Computed values

Q: What does r²SCAN, Reuss's bound at 300 K give for normal spinel MgGa₂O₄?
A: The bulk modulus (Reuss bound) at 300 K calculated with r²SCAN is 178.7 GPa.
In the lab, it shows a bulk modulus of 192 GPa (spinel, derived from measured elastic constants).

Task: estimate the r²SCAN, Reuss's bound at 300 K result for MgSiAs₂ (#33).
Answer: bulk modulus (Reuss bound) at 300 K calculated with r²SCAN 63.3 GPa

Q: What does r²SCAN, Reuss's bound at 300 K give for HfB₂O₅ (#14)?
A: The bulk modulus (Reuss bound) at 300 K calculated with r²SCAN is 228.5 GPa.
When it is measured, the bulk modulus is 223 GPa (single crystal, synchrotron single-crystal X-ray diffraction in a diamond anvil cell).

Task: estimate the r²SCAN, Reuss's bound at 300 K result for ordered Ba₀.₅Ca₀.₅LaOF₃ (#160).
Answer: bulk modulus (Reuss bound) at 300 K calculated with r²SCAN 85.1 GPa